Calculated properties

ZnGeN2(11-20) surface (R3m, rhombohedral), 8.0 Å film by PBEsol -> ionization potential 5.50 eV
In3As2Sb(100) surface (I-4m2, tetragonal), 4.4 Å film by SCAN (remark: doubtful: it includes the strain energy of another functional's geometry) -> surface energy γ 0.43 J/m^2
NbS2 (P6_3/mmc, hexagonal) by r²SCAN -> density of states N(E) averaged over approximately EF ± 0.2 eV 0.833 states/eV per atom
ordered InP0.6Sb0.4 (Cm, monoclinic), neutral antisite phosphorus on the indium sublattice (site 5 of 5), 30-atom cell, from the pure elements by r2SCAN+rVV10+SOC (remark: doubtful: it includes the strain energy of another functional's geometry) -> defect formation enthalpy ΔHf 2.72 eV
Ga5AlP6 (P3m1, trigonal), gallium-site cadmium (site 3 of 5), 1 in 15 by PBEsol -> calculated largest Eg near the Fermi energy 1.150 eV, calculated energy separation between the highest filled and lowest empty states 0.000 eV
ordered Mg0.75Zn0.25Se (Pm-3m, cubic) by PBEsol -> mass per unit volume 4.771 g/cc, average nearest-neighbor distance 2.704 Å, a 5.407 Å, Se–neighbour distance averaged over the 6 closest atoms 2.704 Å
IrPt(010) surface (Pmmn, orthorhombic), 7.7 Å film by r²SCAN (remark: doubtful: it includes the strain energy of another functional's geometry) -> surface energy γ 2.55 J/m^2
MnBi2Te4 (R-3m) by PBE+D3(BJ) -> cell volume per atom 30.5 Å³/atom [experiment: volume 31.69 Å³/atom (diffraction)]
BaLiTeF (P4/nmm), (100) surface, 6.7 Å film by PBE0@PBE -> calculated direct band gap 3.044 eV
matlockite (PbFCl), neutral vacant fluorine site, 24-atom cell by PBE -> average outward displacement of the defect's nearest neighbors -0.020 Å, greatest distance moved by any host atom 0.174 Å
gamma-TaNO(100) surface, 18.7 Å film by PBE -> ionization potential 6.80 eV
ordered AlP0.5As0.5(11-20) surface (R3m, rhombohedral), 3.9 Å film by SevenNet-0 (machine-learned potential) -> surface energy γ 0.56 J/m^2
Sc4C3N (Pm-3m, cubic) by r2SCAN+D3(BJ) -> density of states N(E) averaged over approximately EF ± 0.4 eV 0.565 states/eV per atom, VRH shear modulus G 94.37 GPa, Hill-averaged Young's modulus 240.0 GPa, highest Γ-point phonon frequency of the simulation cell 508.6 cm⁻¹, excess enthalpy over a mechanical mixture of Fm-3m ScN and Fm-3m ScC 29.9 meV/atom, Poisson's ratio (Hill) 0.272
Sn3Ge4Si5 (P3m1), neutral Si-on-Ge antisite (site 2 of 4), 36-atom cell by r²SCAN -> average outward displacement of the defect's nearest neighbors -0.042 Å, greatest distance moved by any host atom 0.043 Å
Al3BP4 (P-43m) by vdW-DF-C09 -> calculated bandgap energy 1.00 eV
Al3InGa2N6 (P1, triclinic), aluminum-site manganese (site 2 of 3), 1 in 9 by PBE -> a 5.210 Å, unit-cell parameter b 5.615 Å, lattice constant c 5.622 Å, avg. dopant–NN distance (4 neighbors) 1.996 Å, ΔV_atom/V_atom 0.648 %